Ge2ON2 (Cmc21): calculated and measured properties

Volume
- experiment: 13.68 Å³/atom (diffraction)
- calculated, LDA: 13.53 Å³/atom
- calculated, HSE06: 13.9 Å³/atom
- calculated, PBE+D3(BJ): 13.86 Å³/atom
- calculated, optB86b-vdW: 13.82 Å³/atom
- calculated, r2SCAN+D3(BJ)-ATM: 13.67 Å³/atom
- calculated, OFR2: 13.77 Å³/atom
- calculated, PBE+rVV10L: 14 Å³/atom
- calculated, MACE-MPA-0+D3(BJ) (machine-learned potential): 13.78 Å³/atom
- calculated, GGA-PBE: 14.29 Å³/atom
- calculated, SevenNet-l3i5 (machine-learned potential): 14.2 Å³/atom
- calculated, r2SCAN0+SOC: 13.64 Å³/atom
- calculated, r²SCAN: 13.8 Å³/atom
- calculated, r2SCANh: 13.73 Å³/atom
- calculated, GGA-PBEsol: 13.86 Å³/atom